Calculated properties

Within PBEsol, SnHf3C2Ge2 in Pmm2 is found to have an enthalpy of formation of 0.16 eV per atom.

Within revTPSS, VWNbSi6 in Fmm2 (remark: doubtful: it includes the strain energy of another functional's geometry) is found to have an enthalpy of formation of -0.56 eV per atom.

In the lab, TaKO3 (Pm-3m) shows a formation enthalpy of -1408 kJ/mol (perovskite, powder, calorimetry). cubic perovskite TaKO3 was studied in PBE, where its enthalpy of formation equals -2.67 eV per atom.

Within optB88-vdW, Pt4MgAu in P-6 (remark: doubtful: it includes the strain energy of another functional's geometry) is found to have an enthalpy of formation of -0.29 eV per atom.

VK2Ge3O9 in P63/m was studied in PBE+U, where its enthalpy of formation equals -2.23 eV per atom.

Within optB88-vdW, CoAg in R-3m (remark: doubtful: it includes the strain energy of another functional's geometry) is found to have an enthalpy of formation of 0.47 eV per atom.

Within PET-OMat-S (machine-learned potential), Ni2BaGe2 in I4/mmm is found to have an enthalpy of formation of -0.46 eV per atom.

NiRu2Si6 in I4/mmm was studied in LAK (remark: doubtful: it includes the strain energy of another functional's geometry), where its enthalpy of formation equals -0.18 eV per atom.

TaScO4 in Cmc21 was studied in r²SCAN (remark: doubtful: it includes the strain energy of another functional's geometry), where its enthalpy of formation equals -3.36 eV per atom.

Li2Mn3GaO8 in P2/c was studied in PBE+U, where its enthalpy of formation equals -2.12 eV per atom.

Within PBEsol, NiPt2CoSi4 in Pm is found to have an enthalpy of formation of -0.70 eV per atom.

Si5C4Ge in R3m was studied in PBE+rVV10L (remark: doubtful: it includes the strain energy of another functional's geometry), where its enthalpy of formation equals -0.02 eV per atom.